First-principles data

We ran DFT-HSE06 on Ba2PbWO6 [C2/m] and found that its calculated direct band gap is 2.99 eV.
We ran r2SCAN+U on NaFeNbO4 [Cm] and found that its calculated direct band gap is 2.30 eV.
When Sr2CdI6 [P-31m] is calculated with DFT-HSE06, the calculated direct band gap is 3.41 eV.
We ran DFT-HSE06 on Ra2LuPaO6 [C2/m] and found that its calculated direct band gap is 5.41 eV.
We ran DFT-PBE on cadmium diphosphide [I4122] and found that its calculated direct band gap is 1.46 eV. In experiments on CdP2 (P43212), the band gap is 2.02 eV (single crystal, 293 K).
When zircon-type scandium vanadate is calculated with DFT-HSE06, the calculated direct band gap is 4.16 eV. Experimentally, it has an optical gap of 3.49 eV (77 K, lowest band of the luminescence excitation spectrum).
When BeB6As3 [R-3] is calculated with DFT-HSE06, the calculated direct band gap is 1.38 eV.
When RbZnIn2P3 [P3m1] is calculated with DFT-HSE06, the calculated direct band gap is 1.55 eV.
We ran DFT-HSE06 on La3BeCrS7 [P63] and found that its calculated direct band gap is 2.18 eV.
We ran DFT-HSE06 on Cu3NbSe3S [R3m] and found that its calculated direct band gap is 2.80 eV.
When KMg2AlTe4 [I-42m] is calculated with DFT-HSE06, the calculated direct band gap is 2.29 eV.
We ran r2SCAN+rVV10 on PtInI7 [P-1] (no spin) and found that its calculated direct band gap is 1.01 eV.
When BaMg2Bi2 [P-3m1] is calculated with DFT-HSE06, the calculated direct band gap is 1.12 eV.
We ran HSEsol on KCuSc2S4 [Cmcm] and found that its calculated direct band gap is 1.86 eV, its mass per unit volume is 3.39 g/cm^3 and its energy relative to competing phases is 14 meV atom⁻¹.
We ran DFT-HSE06 on NaLiCO3 [P1] and found that its calculated direct band gap is 6.65 eV.
We ran r2SCAN+rVV10 on Ca2CrCl6 [P-1] and found that its calculated direct band gap is 1.46 eV.